| Compound | Space group | Case | Theory | Remark | Result | experimental value |
|---|---|---|---|---|---|---|
| yavapaiite-type ZrBaP$_{2}$O$_{8}$ | - | - | DFT (r2SCAN) | - | calculated density 3.852 g cm⁻³; average nearest-neighbor distance 1.681 Å; lattice parameter a 8.565 Å; cell length b 5.334 Å; unit-cell edge length c 7.912 Å; conventional unit-cell parameter β 93.40 ° | a = 8.563, b = 5.308, c = 7.896 Å (298 K, powder X-ray diffraction, on the paper's own axes) |
| RhAsSe | P2$_{1}$3, #198 | - | DFT (r2SCAN) | without LO-TO splitting | maximum zone-center phonon frequency (no LO-TO splitting) 274 cm^-1 | - |
| Al$_{3}$C | R-3m, #166 | - | DFT (PBEsol) | - | phonon-limited in-plane resistivity ρ$_{ab}$ at 300 K 7.909 μΩ-cm; phonon resistivity ρ$_{ph}$ parallel to c at T = 300 K 15.31 μΩ-cm; λ$_{ep}$ 0.446; average distance an electron travels between collisions at 300 K 12.97 nm | - |
| LaBaNaBr$_{6}$ | P3, #143 | - | MACE-MPA-0 (machine-learned potential) | without LO-TO splitting | maximum zone-center phonon frequency (no LO-TO splitting) 139 cm^-1 | - |
| Ni$_{6}$ZrSi$_{4}$ | P-6m2, #187 | - | PET-OMat-S (machine-learned potential) | - | ΔE$_{f}$ -0.67 eV/atom | - |
| MoSnO4 | P213 | - | hybrid DFT (HSE06) | - | calculated lowest direct band-gap energy E$_{dir}$ 3.970 eV | - |
| Pd$_{2}$YAs$_{2}$ | P-3m1, #164 | using the YCu$_{2}$As$_{2}$ cell parameters | optB88-vdW | - | calculated band gap 0.00 eV | - |
| Al$_{5}$P$_{2}$AsSb$_{2}$ | R3m, #160 | using the Ga$_{5}$P$_{2}$AsSb$_{2}$ cell parameters | r2SCANh | - | calculated lowest direct band-gap energy E$_{dir}$ 1.433 eV | - |
| GaKGeSeS$_{3}$ | P1, #1 | - | SevenNet-l3i5 (machine-learned potential) | - | average volume per atom 29.1 A^3/atom | - |
| Ba6Bi2SbBr3 | C2/m | - | DFT (r2SCAN) | - | average bond length from Sb to its 6 closest atoms 3.429 Å; average bond length from Bi to its 6 closest atoms 3.463 Å | - |
| Mg3NiPd2 | P4/mmm | - | hybrid DFT (HSE06) | - | average volume per atom 15.1 A^3/atom | - |
| ordered In$_{0.5}$Al$_{0.5}$Sn | P4/mmm, #123 | - | DFT (r2SCAN) | - | lowest zone-center optical phonon frequency (negative if imaginary) 22.83 cm^-1 | - |